Simulation summary

Calculations on MnFe (P6mm) with rev-vdW-DF2 yield a net magnetization of 2.7 Bohr magnetons per atom. Calculations on rhombohedral CrAl2Mo2C5 (R3m) with LAK yield a net magnetization of 0.1 Bohr magnetons per atom. With SOGGA, we obtain for Mo3Se4 (R-3m) (remark: not the ground state; doubtful: a missing or small moment may come from starting with too little spin, or none) a net magnetization of 0.2 Bohr magnetons per atom. With rVV10, we obtain for rhombohedral Fe2Sb3 (R-3c) (+1.5% equibiaxial strain in (0001), other strain components zero) a net magnetization of 0.3 Bohr magnetons per atom. With AM05, we obtain for trigonal Na2ReF6 (P-3m1) a net magnetization of 0.3 Bohr magnetons per atom. Calculations on tetragonal W2FePt9 (P4/mmm) with r2SCAN-L yield a net magnetization of 0.4 Bohr magnetons per atom. Calculations on orthorhombic FeWO4Cl (Pmmn) (AFM ↑↓↑↓) with rev-vdW-DF2 yield a net magnetization of 0.0 Bohr magnetons per atom. With rev-vdW-DF2, we obtain for cubic NbFe4Co (F-43m) a net magnetization of 1.2 Bohr magnetons per atom. With BEEF-vdW, we obtain for tetragonal UNiSb2 (P4/nmm) (remark: not the ground state) a net magnetization of 0.5 Bohr magnetons per atom. With LDA, we obtain for bcc iron (120° magnetic spiral) a net magnetization of 0.0 Bohr magnetons per atom. Experimentally, Fe (Im-3m) has a saturation moment per atom of 2.221 μB (extrapolated to 0 K). Calculations on rhombohedral PtNiPb2O6 (R3) with mTASK yield a net magnetization of 0.2 Bohr magnetons per atom. With HSE06, we obtain for Fe2AlB2 (Cmmm) a net magnetization of 0.6 Bohr magnetons per atom. Experiment gives Fe2AlB2 (Cmmm) a saturation moment per atom of 0.5 μB (orthorhombic AlFe2B2 type, powder, SQUID magnetometry). Calculations on tetragonal UIr2Ge2 (I4/mmm) (+3% equibiaxial strain in (001), other strain components zero) with v2-sregTM (remark: not the ground state) yield a net magnetization of 0.5 Bohr magnetons per atom. Calculations on monoclinic Rh3CoCu6Al2 (Cm) with r²SCAN yield a net magnetization of 0.2 Bohr magnetons per atom. Calculations on trigonal Au3CoIn2 (P3m1) with HSE06 yield a net magnetization of 0.3 Bohr magnetons per atom. With MGGAC, we obtain for rhombohedral NbMoRuCo3 (R3m) a net magnetization of 1.0 Bohr magnetons per atom. With PBEsol+SOC, we obtain for tetragonal EuFCl (P4/nmm) (+1% uniaxial strain parallel to [001]) a net magnetization of 2.3 Bohr magnetons per atom. With PBEsol, we obtain for cubic SrCrF6 (Fm-3m) a net magnetization of 0.2 Bohr magnetons per atom. Calculations on FeSnPb (Ima2) with PBEsol yield a net magnetization of 0.6 Bohr magnetons per atom. With BEEF-vdW, we obtain for cubic Heusler Mn3Ga (at p = 4 GPa) a net magnetization of 1.5 Bohr magnetons per atom. As measured, Mn3Ga (cubic D0_3, Fm-3m) has a saturation moment per atom of 0.133 μB (film, 300 K, on V-buffered MgO, possible atomic disorder). Calculations on tetragonal TaCoCu2Al4 (P4/mmm) with MS-PBEl yield a net magnetization of 0.2 Bohr magnetons per atom. With LAK, we obtain for monoclinic C5H13Cl3N2Mn (P21) a net magnetization of 0.2 Bohr magnetons per atom. Calculations on tetragonal Cr8InGa (P4/m) (under +4.5% shear between [110] and [001]) with AM05 yield a net magnetization of 0.0 Bohr magnetons per atom. Calculations on trigonal CoCu2 (P-3m1) ((0001) in-plane biaxial strain of +1.5%) with r²SCAN yield a net magnetization of 0.6 Bohr magnetons per atom.